Computed values

* Li3S8Tm3Zr in R-3m, no. 166: r2SCAN shifted to the HSE06 gap refractive index at long wavelengths 2.40, electronic permittivity 5.75, refractive index at 589 nm 2.56, birefringence at long wavelengths 0.150, birefringence at 589 nm 0.197, onset of direct absorption at 1 per μm 2.76 eV
* Ge4Pd6Sr in P-6m2, no. 187: DFT-r2SCAN width of hyperbolic range 0.00 eV, mean interband ε2 from 800 to 2500 nm 42
* Cl2F6K3Ta in P-3m1, no. 164: DFT-r2SCAN energy of formation -3.1 eV/atom
* La4Cu3Ge in Pmm2: DFT-r2SCAN states at the Fermi level per eV per atom of its element (La 5d) 1.07, states at the Fermi level per eV per atom of its element (La 4f) 0.11, states at the Fermi level per eV per atom of its element (Cu 3d) 0.081, states at the Fermi level per eV per atom of its element (Ge 4s) 0.020, states at the Fermi level per eV per atom of its element (Ge 4p) 0.39
* C5H6N3Br in P-1, no. 2: r2SCAN+rVV10 mean electron mass 3.60 m_e
* HfRu4Ga3 in Pmmm: DFT-r2SCAN volume 14 Å³/atom
* Rb3NaPa2Te6 in C2/m: r2SCAN+rVV10 sizes of spin moments (with spin-orbit coupling, Pa) 0.98 μB
* Na2NbO6Re in P2_1/c, no. 14: DFT-r2SCAN states at the Fermi level 0.20 per eV per atom
* As2BaO8Pt in C2/m, no. 12: DFT-r2SCAN hole mass (along b) 1.4 m_e, hole mass (along a) 1.9 m_e
* HfNb2Ti3 in C2/m, no. 12: DFT-r2SCAN states at Fermi level with spin-orbit coupling 1.29 per eV per atom, cohesive energy with spin-orbit coupling 5.37 eV/atom
* ScRuPtAl in Pmmm: DFT-r2SCAN mean Bader charge (Sc) 1.59 e, mean Bader charge (Ru) -1.38 e, mean Bader charge (Pt) -1.99 e, mean Bader charge (Al) 1.78 e
* Al4LaNiPt2 in R-3m, no. 166: DFT-r2SCAN mean Bader basin volume (La) 24.6 Å³, mean Bader basin volume (Ni) 15.5 Å³, mean Bader basin volume (Pt) 31.9 Å³, mean Bader basin volume (Al) 9.0 Å³
* O6P2Sn in Pbca, no. 61: r2SCAN+rVV10 shifted to the HSE06 gap onset of direct absorption at 1 per μm 5.42 eV, computed onset above band gap 0.56 eV, onset of direct absorption at 10 per μm 5.62 eV, direct absorption at 589 nm 0.00 per μm, efficiency of an ideal solar cell 0.5 μm thick by direct absorption 0.0 %
* NiPd9Pt2 in P4/mmm: DFT-r2SCAN mean Bader basin volume (Ni) 11.2 Å³, mean Bader basin volume (Pd) 14.6 Å³, mean Bader basin volume (Pt) 16.9 Å³
* PTe2Zr2 in R-3m, no. 166: r2SCAN+rVV10 electrons per atom (filled shells, Zr 4d) 3.1, band centre from the Fermi level (filled shells, Zr 4d) -2.88 eV, electrons per atom (filled shells, P 3p) 3.8, band centre from the Fermi level (filled shells, P 3p) -4.02 eV, electrons per atom (filled shells, Te 5s) 1.8, band centre from the Fermi level (filled shells, Te 5s) -10.94 eV
* C6H12O4 in P2/c, no. 13: r2SCAN+rVV10 volume 8 Å³/atom; vs lab value: volume = 8.41 Å³/atom (208 K, diffraction)
* Al3Ga2NiY3 in P-62m, no. 189: DFT-r2SCAN mean interband ε2 from 800 to 2500 nm 28
* CuRh3Sr2Zn4 in P-4m2, no. 115: DFT-r2SCAN width of hyperbolic range 0.00 eV, mean interband ε2 from 800 to 2500 nm 38
* Ge2LaPtZn in I-4m2, no. 119: DFT-r2SCAN interband ε2 (3 eV) 16, interband ε2 (5 eV) 10
* Sb2YbZn2 in P-3m1, no. 164: r2SCAN+rVV10 bulk modulus 55 GPa
* AlAu3Ti2 in P2/m, no. 10: DFT-r2SCAN nearest neighbours (Au–Al) 2.67 Å, nearest neighbours (Ti–Au) 2.73 Å, nearest neighbours (Ti–Ti) 2.84 Å
* B2Br15Tb10 in P-1, no. 2: r2SCAN+rVV10 unscreened plasma energy of free electrons 1.15 eV, least unscreened plasma energy over polarisations 0.67 eV, lowest plasmon 16.80 eV, sunlight absorbed by an opaque piece 76 %, daylight through a 10 nm film 63 %, width of hyperbolic range 0.00 eV
* C4NSc8 in R-3m, no. 166: DFT-r2SCAN (remark: metallic, and in good metals electrons carry most of the heat) bulk over shear modulus 1.52, longitudinal sound speed 7.81 km/s, transverse sound speed 4.62 km/s, mean sound speed 5.12 km/s, Debye temperature 607 K, minimum lattice thermal conductivity 1.5 W/(m K)
* CdCu2GeS4 in I-42m, no. 121: GW (G0W0@r2SCAN) quasiparticle weight at valence top 0.69, quasiparticle weight at conduction bottom 0.77
* NpO6PuRb2 in Fm-3m, no. 225: r2SCAN+U energy above hull 64 meV/atom, density 7.70 g/cm³
* Ba2O6SrTe in C2/m, no. 12: DFT-r2SCAN electrons per atom (filled shells, Ba 5p) 5.9, band centre from the valence band top (filled shells, Ba 5p) -10.73 eV, electrons per atom (filled shells, Te 5s) 0.7, band centre from the valence band top (filled shells, Te 5s) -8.36 eV, electrons per atom (filled shells, Te 5p) 1.2, band centre from the valence band top (filled shells, Te 5p) -4.50 eV
* Ga2NbZn in I-4m2, no. 119: DFT-r2SCAN electrons per atom (filled shells, Ga 4p) 2.3, band centre from the Fermi level (filled shells, Ga 4p) -3.39 eV
* Ba2O6PaPu in P2_1/c, no. 14: DFT-r2SCAN net moment 0.5 μB/atom
* Ba2Ni in P4_2/mnm, no. 136: DFT-r2SCAN resistivity times mean free path along worst axis 55.5 ×10⁻¹⁶ Ω m²
* Pd2Ag3Au in P-3m1: DFT-r2SCAN mean interband ε2 from 800 to 2500 nm 26
* CuGd2RbS3Se in Cmcm, no. 63: DFT-r2SCAN energy above hull 5 meV/atom, cohesive energy 4.86 eV/atom, density 5.37 g/cm³
* F3OW in C2/m, no. 12: r2SCAN+U+rVV10 electrons per atom (filled shells, W 5d) 3.1, band centre from the valence band top (filled shells, W 5d) -5.79 eV, electrons per atom (filled shells, O 2p) 4.7, band centre from the valence band top (filled shells, O 2p) -5.72 eV, electrons per atom (filled shells, F 2p) 5.5, band centre from the valence band top (filled shells, F 2p) -5.73 eV